When Al13Co2Zn (space group Amm2) is calculated with PET-OMat-S (machine-learned potential) (remark: doubtful: it relaxed to a cell whose proportions differ from the given one's by over 8%), the mean atomic volume is 15.0 Å³/atom.
When O6RuSnSr2 (space group I4/m) (under 5 GPa) is calculated with r²SCAN, the net magnetization is 0.20 Bohr magnetons per atom.
We ran r²SCAN on BiGeSbSe4 (space group R3m) and found that its orientationally averaged effective hole mass (harmonic average) is 0.575 m₀.
When AlGaSb2 (space group P-4m2) is calculated with AM05, the calculated direct band gap is 0.626 eV.
When Cd3SSeTe (space group P3m1) (+3% isotropic strain within the (0001) plane) is calculated with PET-OMat-S (machine-learned potential) (remark: without LO-TO splitting), the highest optical phonon frequency at Γ is 248 cm^-1.
We ran PBE on TiCo2Al2 (space group I4/mmm) (+2% biaxial strain in the (001) plane) and found that its DOS within ~0.2 eV of EF is 0.972 states/eV per atom, its spin polarization around the Fermi energy is -25.10 %, its largest local spin magnetic moment μ_spin is 1.353 μB, its E(ε) − E(0) is 3.088 meV/atom and its mean in-plane normal stress in the tension-positive convention is 1.726 GPa.
When pyrochlore La2O7Ti2 (space group Fd-3m) ((001) plane strained biaxially by +3%, remaining dimensions unchanged) is calculated with r²SCAN, the orientationally averaged effective hole mass (harmonic average) is 0.682 m₀, the E(ε) − E(0) is 28.39 meV/atom and the mean in-plane normal stress in the tension-positive convention is 11.40 GPa.
We ran LAK on face-centered cubic Ni and found that its mean atomic volume is 11.2 Å³/atom. In experiments on it, the volume is 10.94 Å³/atom (293 K, diffraction).
We ran bond-order (force field) on wurtzite CdSe (+3% [0001] uniaxial strain, lateral dimensions fixed) (remark: without LO-TO splitting) and found that its highest optical phonon frequency at Γ is 219 cm^-1.
When MgCd2Zn2Te5 (space group C2/m) is calculated with PBE, the mean atomic volume is 26.6 Å³/atom.
When Lu2TaPO8 (space group Cm) is calculated with PBE (remark: doubtful), the E_f is -2.78 eV per atom.
When AgAl5MoW (space group P4/mmm) is calculated with LDA, the lowest ω_opt(Γ) (< 0 if imaginary) is 43.01 cm^-1.
When HgMgO4Zn2 (space group Cm) is calculated with MACE-MPA-0 (machine-learned potential), the compression modulus is 98 GPa.
When 4H-Cu is calculated with SevenNet-l3i5 (machine-learned potential), the compression modulus is 158 GPa. Measurements on Cu (Fm-3m) find a bulk modulus of 140 GPa (293 K, soft).
When FK3Te (space group Pm-3m) (+2.4% isotropic strain within the (001) plane) is calculated with PBEsol, the average electron effective mass is 0.27 m₀.
When Ga3Se2Te (space group Cm) (-3.6% isotropic strain within the (001) plane) is calculated with PBE+D3(BJ), the first-shell Ga bond distance (max.) is 2.666 Å and the lattice strain perpendicular to the (001) planes is 1.451 %.